[HSE06] hexagonal YGaO3 in P63cm, Mn substituting for Ga, 1 in 6: unit-cell edge length a = 6.062 Å, cell length c = 11.56 Å, mean dopant–neighbour distance over the 5 closest atoms = 1.988 Å, ΔV/V (per-atom volumes) = 0.133 %
[r²SCAN] ordered Cd0.25Zn0.75S0.5Se0.5 in R3m, In substituting for Zn (next to 4 S), 1 of 12 replaced: unit-cell edge length a = 4.035 Å, cell length c = 39.44 Å, mean dopant–neighbour distance over the 4 closest atoms = 2.598 Å, ΔV/V (per-atom volumes) = 2.757 %
[r²SCAN] Y2HfPt3Si4 in P-4m2, Au substituting for Pt (8-fold site), 1 of 9 replaced: unit-cell edge length a = 4.158 Å, cell length c = 10.51 Å, mean dopant–neighbour distance over the 8 closest atoms = 2.816 Å, ΔV/V (per-atom volumes) = 0.657 %
[r²SCAN] ordered Hf0.7Zr0.3 in Immm: unit-cell edge length a = 4.879 Å, b-axis lattice constant = 6.226 Å, cell length c = 14.80 Å, ρ_calc = 11.25 g/cm³, mean nearest-neighbour distance = 2.962 Å, shortest interatomic distance = 2.833 Å
[r²SCAN] ordered Cd0.125Hg0.875S0.375Te0.625 in P1, Cl substituting for Te (site 1 of 5), 1 of 10 replaced: unit-cell edge length a = 4.489 Å, b-axis lattice constant = 7.752 Å, cell length c = 15.47 Å, mean dopant–neighbour distance over the 4 closest atoms = 2.982 Å, ΔV/V (per-atom volumes) = 0.362 %
[r²SCAN] Cu2InGaSe4 in I-42m: unit-cell edge length a = 5.712 Å, cell length c = 11.35 Å
[r²SCAN] Pb5Sn2Se2Te5 in Cm, Sb substituting for Pb (site 5 of 5), 1 of 15 replaced: unit-cell edge length a = 7.771 Å, b-axis lattice constant = 4.476 Å, cell length c = 26.28 Å, mean dopant–neighbour distance over the 6 closest atoms = 3.154 Å, ΔV/V (per-atom volumes) = -0.279 %
[r²SCAN] γ-TeO2 in P212121: unit-cell edge length a = 4.433 Å, b-axis lattice constant = 4.882 Å, cell length c = 8.784 Å [expt.: a = 4.343 Å (single crystal, 296 K, single-crystal X-ray diffraction, on the paper's own axes)]
[HSE06] Al2B5N7 in C2: unit-cell edge length a = 8.594 Å, b-axis lattice constant = 3.826 Å, cell length c = 6.014 Å, lattice parameter β (conventional cell) = 97.45 °
[r²SCAN] HfRuNiZn in Pmmm, Ti substituting for Hf, doped with 12.5% titanium: unit-cell edge length a = 3.360 Å, b-axis lattice constant = 4.056 Å, cell length c = 4.145 Å, mean dopant–neighbour distance over the 12 closest atoms = 2.695 Å, ΔV/V (per-atom volumes) = -1.091 %
[r²SCAN] La2Rh3Co2B4 in Fmmm: unit-cell edge length a = 5.351 Å, b-axis lattice constant = 9.962 Å, cell length c = 10.95 Å
[r²SCAN] LaPt2SnP in P4/nmm: unit-cell edge length a = 4.512 Å, cell length c = 10.06 Å, ρ_calc = 11.01 g/cm³, mean nearest-neighbour distance = 2.689 Å, shortest interatomic distance = 2.435 Å